First-principles data

According to DFT (r2SCAN), WMo (Fd-3m) has a bulk modulus of 296 GPa.

According to CHGNet 0.3.0 (machine-learned potential), HfNi2Al5 (I4/mmm) (-4.5% biaxial strain in the (001) plane) has an energy relative to the unstrained cell of 17.67 meV/atom and a mean in-plane stress, positive in tension of -5.347 GPa.

At the DFT (r2SCAN) level, Au3Cu2 (P-3m1) (+2.4% uniaxial strain along [11-20]) (remark: doubtful) shows an energy relative to the unstrained cell of -0.315 meV/atom.

At the mBEEF level, Co4GaNi3 (P4/mmm) shows a density of states within about 0.2 eV of the Fermi level of 0.772 states/eV per atom, a spin polarisation near the Fermi level of -61.28 % and a largest spin moment on one atom of 1.843 μB.

According to DD-RSH-CAM, HfO3 (Cmcm) (+1% biaxial strain in the (010) plane) has a calculated band gap of 7.26 eV.

According to DFT (r2SCAN), As2CaCu6 (P4/mmm) has a calculated band gap of 0.00 eV.

At the MACE-MPA-0 (machine-learned potential) level, C4MoSi2Ta (P3m1) shows a shear modulus (Hill average) of 69.78 GPa, a Young's modulus (Hill average) of 184.0 GPa, an elastic constant C11 of 290.8 GPa, an elastic constant C12 of 94.06 GPa, an elastic constant C13 of 128.1 GPa and an elastic constant C33 of 240.1 GPa.

At the hybrid DFT (HSE06) level, spinel CdIn2O4 (Fd-3m) (at 4 GPa) shows a calculated smallest direct gap of 2.727 eV.

According to DFT (PBEsol), NiPdSn (P4/nmm) (remark: without LO-TO splitting) has a top optical phonon of 242 cm-1.

At the DFT (r2SCAN) level, Re2SiGe (P21) shows an energy of formation of -0.05 eV/atom.

According to DFT (LDA), AuBaP (I-4m2) has a density of states within about 0.2 eV of the Fermi level of 0.155 states/eV per atom.

According to DFT (r2SCAN), CuNiO2 (Pmmm) (+0.5% strain applied along the [010] axis) has a longest distance from Ni to its first shell of neighbours of 1.887 Å and a mean transverse strain of -0.112 %.

At the DD-RSH-CAM level, C7H5Br2NO2 (P-1) (at 1 GPa) shows a calculated smallest direct gap of 5.105 eV.

According to SevenNet-0 (machine-learned potential), AsGa6N4P (P3m1) (remark: doubtful: it relaxed to a cell whose proportions differ from the given one's by over 8%) has a bulk modulus of 109 GPa.

According to DFT (PBEsol), L10 IrNb (+1% strain applied along the [001] axis) (remark: doubtful) has an energy relative to the unstrained cell of 1.410 meV/atom.

At the LAK level, Bi2MgO4 (C2/m) shows a calculated smallest direct gap of 2.723 eV.

At the PBEsol+DMFT level, Cu2Rh7Sr3 (R-3m) (under 5 GPa) shows a calculated band gap of 0.00 eV.

At the DFT (r2SCAN) level, Co3FePd3 (Imm2) (under 12 GPa) (remark: doubtful: the cell's symmetry or starting geometry may have kept it from a lower structure) shows a volume of 12.3 Å³/atom.

According to DFT (PBEsol), As3PV12 (Fm-3) (remark: doubtful: the average over energy may be far from the value at the Fermi level itself, and can even change the other way) has a density of states within about 0.4 eV of the Fermi level of 0.786 states/eV per atom.

At the GLLB-SC level, TiSeO (P31) (on the lattice of GeSeO) shows a hole mass (harmonic mean over directions) of 1.121 m_e.

At the CAM-B3LYP level, stibnite antimony(III) sulfide (Pnma) (+2.25% shear deformation between [001] and [010]) shows a calculated smallest direct gap of 4.515 eV. When unstrained Sb2S3 (Pnma) is measured, the smallest direct gap is 1.72 eV (single crystal, optical absorption).

According to SevenNet-l3i5 (machine-learned potential), cerium(III) oxyfluoride (P4/nmm) has an energy of formation of -3.59 eV/atom.

At the DFT (r2SCAN) level, AgV7 (I4/mmm) shows a calculated band gap of 0.00 eV.

According to HSE06+D3, Cl (I-43m) has a density of 1.079 g/cm³, a mean distance to the nearest neighbour of 1.964 Å, a lattice constant a of 9.556 Å and a mean distance from the Cl site to its first shell of neighbours of 1.964 Å. In experiments on Cl2 (solid, Cmce), the density is 2030 kg/m³ (solid at low temperature).

At the DFT (PBEsol) level, B5CSi4Ti10 (Pm) shows a density of states within about 0.4 eV of the Fermi level of 0.489 states/eV per atom.

According to DFT (LDA), ZrSnO4 (Pmmm) (remark: doubtful: it includes the strain energy of another functional's geometry) has an energy relative to the I41md order of -33.52 meV/atom.

According to SCAN+rVV10, C18H10Cl2N2O4 (P21/c) has a volume of 9.6 Å³/atom. In the lab, it shows a volume of 10.73 Å³/atom (300 K, diffraction).

At the DFT (r2SCAN) level, NScZr2 (P63/mmc) shows an energy of formation of -1.00 eV/atom.

According to r2SCAN+D3(BJ), titanium(IV) telluride (P63mc) has a density of states within about 0.2 eV of the Fermi level of 0.434 states/eV per atom.

According to hybrid DFT (HSE06), Co5NbPtTi (Pmm2) has an energy of formation of 0.05 eV/atom.

According to PET-OMat-S (machine-learned potential), MnO2 (Pnnm) (+1.5% biaxial strain in the (001) plane) has an energy relative to the unstrained cell of 4.374 meV/atom and a mean in-plane stress, positive in tension of 4.685 GPa.

According to MN15-L, C7Si9 (P3m1) (under 2 GPa) has a calculated band gap of 0.00 eV.